Computed values

With DFT-PBEsol, we obtain for ordered LaCuAl₀.₅In₀.₅Ga₂ (Pmm2, No. 25) ((100) biaxial strain, ε = +1.5%) an average volume per atom of 19.8 A^3/atom.
Calculations on Ag1 Ba1 Bi1 Sr1 (F-43m, No. 216) ((111) biaxial strain, ε = +1%) with AM05 yield an average volume per atom of 34.6 A^3/atom.
With DFT-HSE06, we obtain for ordered Pb₂SnSe₂.₅Te₀.₅ (P3m1, No. 156) (under +2.4% shear between [1-100] and [11-20]) a calculated band gap of 0.19 eV.
Calculations on Bi2 Ge1 Te4 (R-3m, No. 166) (uniaxial strain ∥ [11-20]: -2.4%) with TASK yield a direction-averaged hole mass m_h (harmonic mean) of 0.182 m_0.
Calculations on Ge1 Pb1 Pt5 (P4/mmm, No. 123) with DFT-HSE06 yield a calculated band gap of 0.00 eV.
With DFT-r2SCAN, we obtain for VNiGe (Pnma) a unit-cell edge length a of 6.122 Å, a lattice parameter b of 3.537 Å, a c-axis length of 7.101 Å, a density of 7.872 g cm⁻³, an average nearest-neighbor distance of 2.384 Å and a minimum Ni–neighbor distance d_min of 2.296 Å.
Calculations on Rb5RhSeO2 (P4/mmm) with DFT-r2SCAN yield an average volume per atom of 32.4 A^3/atom.
Calculations on Co4 Cr1 Ga3 (P4/mmm, No. 123) with TASK yield a total magnetic moment per atom of 0.52 Bohr magnetons per atom. Experimentally, CoCr0.25Ga0.75 (alloy) has a saturation moment per atom of 0.35 μB (0 K, quenched, bulk magnetic measurements).
With DFT (LDA), we obtain for C1 O2 (R-3c, No. 167) an average volume per atom of 12.4 A^3/atom. Experiment gives C1 O2 (Pa-3) a volume of 14.82 Å³/atom (150 K, diffraction).
With rev-vdW-DF2, we obtain for montroydite (HgO) (Pnma, No. 62) a direction-averaged hole mass m_h (harmonic mean) of 1.276 m_0 and a median photon energy of the optical transitions of 4.934 eV.
Calculations on Au4 Hf1 Sc1 Si2 (Amm2, No. 38) ((001) biaxial strain, ε = -1.6%) with DFT-r2SCAN yield a unit-cell edge length a of 6.873 Å, a lattice parameter b of 3.963 Å, a c-axis length of 10.08 Å, a density of 12.91 g cm⁻³, an average nearest-neighbor distance of 2.605 Å and a minimum first-shell coordination distance d_min of Si of 2.518 Å.
With DFT-PBEsol, we obtain for Pu (Fddd, No. 70) a lowest optical-branch frequency at the BZ center (negative for an imaginary mode) of 143.0 1/cm.
With PET-OMat-S (machine-learned potential), we obtain for O1 V6 (P-31m, No. 162) (remark: without LO-TO splitting) a top zone-centre optical mode of 416 1/cm.
Calculations on RbCoSe2 (C2/c) with SevenNet-0 (machine-learned potential) yield a bulk modulus K of 12 GPa.
Calculations on Sb7O5F11 (C2) (at 5 GPa) with DFT-PBEsol yield a unit-cell edge length a of 13.28 Å, a lattice parameter b of 5.205 Å, a c-axis length of 8.817 Å, a density of 6.262 g cm⁻³, an average nearest-neighbor distance of 2.103 Å and a minimum first-shell coordination distance d_min of O of 2.037 Å.
Calculations on Co3CuSe4S4 (C2/m) (+1.5% shear strain between [010] and [100]) with DFT-HSE06 yield a calculated band gap of 0.00 eV.
With PBEsol+U+SOC, we obtain for Ge4 Mn1 Se5 (I4, No. 79) (remark: not the ground state; doubtful: the gap is so narrow that the bands may be inverted) an effective mass of electrons of 0.15 m_0.
Calculations on Bi1 Nb1 O4 (P-1, No. 2) ((010) biaxial strain, ε = +0.5%) with DFT-r2SCAN yield a direction-averaged hole mass m_h (harmonic mean) of 1.400 m_0, a strain energy of 0.245 meV per atom and an average in-plane stress (σ_xx + σ_yy)/2 (tensile > 0) of 0.900 GPa.
With LAK, we obtain for Lu2 Mg2 Pt3 (R-3m, No. 166) a D(E) averaged from about 0.2 eV below to about 0.2 eV above E_F of 0.463 states/eV per atom.
With LAK, we obtain for tetragonal Fe₂B (I4/mcm, No. 140) a total magnetic moment per atom of 1.61 Bohr magnetons per atom. In experiments on Fe2B (I4/mcm), the saturation moment per atom is 1.27 μB (0 K, absolute saturation).
With PET-MAD-S 1.6 (machine-learned potential), we obtain for ordered Mg₀.₆Hg₀.₄Te (I-4m2, No. 119) an E_form of -0.74 eV/atom.
Calculations on CrTi2HfC2N2 (Cm) (Cm order with 54% unlike pairs) with DFT-PBEsol yield a total magnetic moment per atom of 0.21 Bohr magnetons per atom.
With r2SCAN+D3(BJ), we obtain for C₇H₁₂Cl₆N₆O₆ (C2, No. 5) (remark: without LO-TO splitting) a top zone-centre optical mode of 3773 1/cm.
Calculations on Ni5TlP (P4/mmm) with OFR2 yield an average volume per atom of 12.3 A^3/atom.
With DFT-r2SCAN, we obtain for ordered CrCo₄In₂.₅Ga₀.₅ (I4/mmm, No. 139) an average volume per atom of 13.7 A^3/atom.
With DFT-r2SCAN, we obtain for V2Mn4GeSi (P4/mmm) a D(E) averaged from about 0.2 eV below to about 0.2 eV above E_F of 0.830 states/eV per atom, an arithmetic mean of the Voigt and Reuss shear moduli of 128.2 GPa, a VRH Young's modulus of 329.0 GPa, an elastic stiffness constant C11 of 412.9 GPa, an elastic stiffness constant C12 of 159.2 GPa and an elastic stiffness constant C13 of 168.3 GPa.
With DFT-PBEsol, we obtain for Mg1 O6 Zn5 (C222, No. 21) ((010) biaxial strain, ε = -1.6%) a calculated band gap of 0.98 eV.
With DFT-HSE06, we obtain for Cu1 F1 Se1 Sr1 (P4/nmm, No. 129) ((001) biaxial strain, ε = -1.5%) an optical absorption threshold at 10 per micron of 3.559 eV, an optical reflectivity at a wavelength of 589 nm of 17.17 %, an optical constant n at 589 nm of 2.415, an optical extinction coefficient at a wavelength of 589 nm of 0.000, an optical constant n at 193 nm of 2.074 and an optical extinction coefficient at a wavelength of 193 nm of 1.239.
With DFT-PBEsol, we obtain for Au5 Ca1 (P6/mmm, No. 191) an arithmetic mean of the Voigt and Reuss shear moduli of 37.05 GPa, a VRH Young's modulus of 100.8 GPa, an elastic stiffness constant C11 of 172.8 GPa, an elastic stiffness constant C12 of 86.38 GPa, an elastic stiffness constant C13 of 91.04 GPa and an elastic stiffness constant C33 of 212.2 GPa.
With PET-OMat-S (machine-learned potential), we obtain for Hf1 O8 Sn3 (P2, No. 3) an average volume per atom of 12.4 A^3/atom.
With DFT-r2SCAN, we obtain for Au3 Cu1 La2 Pb4 (P-4m2, No. 115) a density of 11.33 g cm⁻³, an average nearest-neighbor distance of 2.913 Å, a unit-cell edge length a of 4.703 Å, a c-axis length of 11.66 Å and a mean first-shell distance at the Pb site of 2.813 Å.
With DFT-PBEsol, we obtain for Mg5 S1 Te5 Zn1 (P3m1, No. 156) a calculated band gap of 1.45 eV.